Computed values

Mg2Zn3S5 in Imm2 was studied in SevenNet-0+D3(BJ) (machine-learned potential), where its atomic volume equals 20.6 Å^3/atom.
BHfZr in P2/m, no. 10 was studied in r2SCAN, where its atomic volume equals 16.6 Å^3/atom.
S4Sc4Te3 in C2/m, no. 12 was studied in PBEsol, where its atomic volume equals 22.7 Å^3/atom.
Within HISS, C12Zr in Fm-3m, no. 225 is found to have an atomic volume of 6.7 Å^3/atom.
TaZn7 in Fm-3m, no. 225 (+3% uniaxial strain along [111]) was studied in OFR2, where its atomic volume equals 14.8 Å^3/atom.
C8O4Te2 in Pnnm was studied in r2SCAN+D4, where its atomic volume equals 16.2 Å^3/atom.
Within PET-OMAD-S+D3(BJ) (machine-learned potential), C2N4O4S3 in C2/c, no. 15 (at 3 GPa) is found to have an atomic volume of 12.5 Å^3/atom. In experiments on C2N4O4S3 (C2/c) at ambient pressure, the volume is 15.61 Å³/atom (293 K, diffraction).
Br8C10N2 in P21/c, no. 14 (at 1 GPa) was studied in HSE06+D3(BJ), where its atomic volume equals 19.0 Å^3/atom.